First-principles data

Experimentally, unstrained TaO2 (I41/a) has a volume of 11.31 Å³/atom (diffraction). PET-MAD-S 1.6 (machine-learned potential) gives rutile TaO2 in P4_2/mnm, No. 136 ((110) biaxial strain, ε = -3.6%) an average volume per atom of 11 A^3/atom.